First-principles data

compound & space group & system & theory & remark & result & expt. \\
\hline
wurtzite GaN with Lu on 33.3% of the cation sites & - & (0001) film at -3% biaxial strain, one quasi-random Ga32Lu16N48 cell & r2SCAN+rVV10 & not checked against measurements & lattice constant a 3.257 Å; lattice constant c 5.424 Å & - \\
wurtzite Al0.67Sc0.33N doped with 16.7% Ga on the cation sites & - & (0001) film at -3% biaxial strain, one quasi-random Al24Sc16Ga8N48 cell & DFT-r2SCAN & not checked against measurements & lattice constant a 3.174 Å; lattice constant c 5.227 Å & - \\
AlMgSi & No. 62 & - & DFT-r2SCAN & - & lattice constant a 6.5643 Å; lattice constant b 3.9993 Å; lattice constant c 8.0125 Å & - \\
zincblende Al0.67Sc0.33N containing substitutional Ti (4.17 at.%, cation basis) and C (4.17 at.%, anion basis) & - & stress-free, one quasi-random Al30Sc16Ti2C2N46 cell & DFT-r2SCAN & not checked against measurements & lattice constant a 4.555 Å & - \\
180-degree domain wall lying in (010) in ferroelectric Pca21 Hf0.964Si0.036O2 & - & with the tetragonal pattern reversed and the polar layers in register, which is locally Pbca, one random arrangement of 168 sites & r2SCAN+rVV10 & - & lattice constant a (of a single domain) 5.254 Å; lattice constant b (of a single domain) 4.997 Å; lattice constant c (of a single domain) 5.032 Å & - \\
layered hexagonal (held flat) GaN with Lu on 4.17% of the cation sites & - & stress-free, one quasi-random Ga46Lu2N48 cell & r2SCAN+rVV10 & not checked against measurements & lattice constant a 3.328 Å; lattice constant c 4.695 Å & - \\
orthorhombic Pca2_1 HfO2 with La and Ce on 6.25% and 3.12% of the cation sites and compensating V_O on 1.56% of the O sites & - & stress-free, one quasi-random Hf29La2CeO63 cell & r2SCAN+rVV10 & not checked against measurements & lattice constant a 5.268 Å; lattice constant b 5.057 Å; lattice constant c 5.112 Å & - \\
GaLu6Ni2 & No. 71 & axes a < b < c & DFT-r2SCAN & - & lattice constant a 9.065 Å; lattice constant b 9.248 Å; lattice constant c 9.608 Å & - \\
erbium-doped GaN, hexagonal BN-like polymorph with planarity enforced, 50% cation-site doping & - & stress-free, one quasi-random Ga24Er24N48 cell & DFT-PBEsol & not checked against measurements & lattice constant a 3.648 Å; lattice constant c 4.760 Å & - \\
rock-salt phase of Al0.67Sc0.33N containing 8.33 at.% Mg (cation basis) and 8.33 at.% O (anion basis) & - & stress-free, one quasi-random Al28Sc16Mg4N44O4 cell & DFT-PBEsol & not checked against measurements & lattice constant a 4.228 Å & - \\
ZrO2 in the polar orthorhombic (Pca2₁) phase with anion-site N (6.25%) and compensating vacancies on 3.12% of the O sites & - & stress-free, Zr32O58N4 cell & DFT-HSE06 & not checked against measurements; the polar phase is strongly distorted; a more distorted form of the stress-free polar phase is lower & lattice constant a 5.218 Å; lattice constant b 5.079 Å; lattice constant c 5.105 Å & - \\
layered hexagonal AlN co-doped with 8.33 cat% Ca and 8.33 cat% Si, held flat & - & clamped to the wurtzite phase's (0001) plane at +2% biaxial strain, one quasi-random Al40Ca4Si4N48 cell & DFT (LDA) & not checked against measurements & lattice constant a 3.186 Å; lattice constant c 4.310 Å & - \\
Ruddlesden-Popper Sr3Ti2O7 supercell (2 f.u.) in which Sn replaces 2 of the Ti atoms & - & lowest arrangement found, stress-free, space group P21/m, the ideal Ruddlesden-Popper cell's axes a ≤ b & DFT (LDA) & not checked against measurements & lattice constant a 3.945 Å; lattice constant b 3.945 Å; lattice constant c 20.113 Å; volume per formula unit 156.46 Å³; mean bond angle at the anions that join octahedra 168.3 degrees; largest deviation of a cell angle from 90° 0.6 degrees & - \\
Y/Ta co-substituted Pca2₁ Hf0.5Zr0.5O2 (Y on 6.25% of cation sites, Ta on 6.25% of cation sites) & - & (001) film at +2% biaxial strain, one quasi-random Hf14Zr14Y2Ta2O64 cell & DFT-r2SCAN & not checked against measurements & lattice constant a 5.378 Å; lattice constant b 5.162 Å; lattice constant c 5.036 Å & - \\
Ir2La & No. 227 & - & DFT-r2SCAN & - & lattice constant a 7.703 Å & a = 7.688 Å (C15 Cu2Mg type) \\
rock salt GaN & - & stress-free & DFT-PBEsol & - & lattice constant a 4.220 Å & - \\
perovskite BaTiO3 & - & (001) film clamped to the lattice of SrMoO3, space group Cm, pseudocubic axes a ≤ b & DFT-PBEsol & not checked against measurements & lattice constant a 3.951 Å; lattice constant b 3.951 Å; lattice constant c 4.049 Å; volume per formula unit 63.22 Å³; mean bond angle at the anions that join octahedra 172.9 degrees; largest deviation of a cell angle from 90° 0.1 degrees & - \\
MgIn3 & Pm-3m & - & RPBE & - & lattice constant a 4.7302 Å & a = 4.6 Å (L1_2 (AuCu3 type)) \\
(Zn, Si)-codoped Al0.75Sc0.25N in the rocksalt structure (2.08% and 2.08% of cation sites, respectively) & - & stress-free, one quasi-random Al34Sc12SiZnN48 cell & DFT (LDA) & not checked against measurements & lattice constant a 4.138 Å & - \\
polar orthorhombic (Pca21) ZrO2 with La on 6.25% of the cation sites and Nb on 6.25% of the cation sites & - & (001) film at +2% biaxial strain, one quasi-random Zr28La2Nb2O64 cell & r2SCAN+rVV10 & not checked against measurements & lattice constant a 5.399 Å; lattice constant b 5.199 Å; lattice constant c 5.061 Å & - \\
Al2ILa2 & No. 194 & - & DFT-r2SCAN & without dispersion, so weakly bound layers or chains may lie too far apart & lattice constant a 4.396 Å; lattice constant c 17.832 Å & a = 4.372, c = 17.605 Å (diffraction) \\
perovskite SrHfO3 with 1 Ga for Hf and 1 interstitial H in 8 formula units & - & lowest arrangement found, stress-free, space group P1, pseudocubic axes a ≤ b ≤ c & DFT-PBEsol & not checked against measurements & lattice constant a 4.048 Å; lattice constant b 4.059 Å; lattice constant c 4.072 Å; volume per formula unit 66.89 Å³; mean bond angle at the anions that join octahedra 156.8 degrees; largest deviation of a cell angle from 90° 0.5 degrees & - \\
polar o-Hf0.5Zr0.5O2 with 6.25% of the cations replaced by Ti & - & (111) film at +2% biaxial strain, one quasi-random Hf15Zr15Ti2O64 cell & r2SCAN+rVV10 & not checked against measurements & lattice constant a 5.306 Å; lattice constant b 5.056 Å; lattice constant c 5.078 Å & - \\
hexagonal CW & No. 187 & - & DFT-r2SCAN & - & lattice constant a 2.913 Å; lattice constant c 2.836 Å & a = 2.906, c = 2.839 Å (δ-CW, hexagonal, 298 K) \\